WC-type TaC (space group P-6m2)
functional: PET-OMAD-S (machine-learned potential)
K<sub>0</sub>: 271 GPa
lab value: TaC (rock salt, Fm-3m): bulk modulus 283 GPa (single crystal, from measured single-crystal elastic constants)

rock-salt magnesium oxide
functional: GGA-PBEsol
G<sub>VRH</sub>: 125.0 GPa
E<sub>VRH</sub>: 296.5 GPa
c<sub>11</sub>: 292.0 GPa
c<sub>12</sub>: 90.36 GPa
c<sub>44</sub>: 144.2 GPa
lab value: shear modulus 128 GPa (recommended reference value G0, fully dense), Young's modulus 320 GPa (cubic), C11 286 GPa (single crystal, 298 K, adiabatic), C12 95.4 GPa (rocksalt, single crystal, Brillouin scattering), C44 156 GPa (cubic, single crystal, 298 K)

perovskite-type YRh3B (space group Pm-3m)
functional: PET-OMAD-S (machine-learned potential)
K<sub>0</sub>: 187 GPa

CaMg<sub>2</sub>Sb<sub>2</sub> (space group P-3m1), (0001) biaxial strain, ε = -0.5%
functional: GGA-PBEsol
cell volume per atom: 27.7 Å3/atom
lab value: unstrained CaMg2Sb2 (P-3m1): volume 28.51 Å³/atom (diffraction)

Pt<sub>3</sub>In (space group Pm-3m), in the unit cell of Ag<sub>3</sub>In
functional: GGA-PBEsol
electronic DOS in a window of about ±0.2 eV centered on the Fermi energy: 0.861 states/eV per atom
mean magnitude of the group velocity on the Fermi surface: 3.520 10⁵ m/s
unscreened plasma energy averaged over polarisation directions: 4.491 eV
directionally averaged resistivity–mean free path product: 10.22 10⁻¹⁶ Ω m²

antifluorite rubidium telluride (space group Fm-3m)
functional: HSE
computed bandgap: 2.59 eV
lab value: Rb2Te (phase not stated): band gap 3.3 eV

L12 TaCo<sub>3</sub>
functional: revPBE
electronic DOS in a window of about ±0.2 eV centered on the Fermi energy: 0.961 states/eV per atom
mean magnitude of the group velocity on the Fermi surface: 2.601 10⁵ m/s

Pd<sub>2</sub>Cd<sub>3</sub> (space group P-3m1)
functional: rev-vdW-DF2
electronic DOS in a window of about ±0.2 eV centered on the Fermi energy: 0.380 states/eV per atom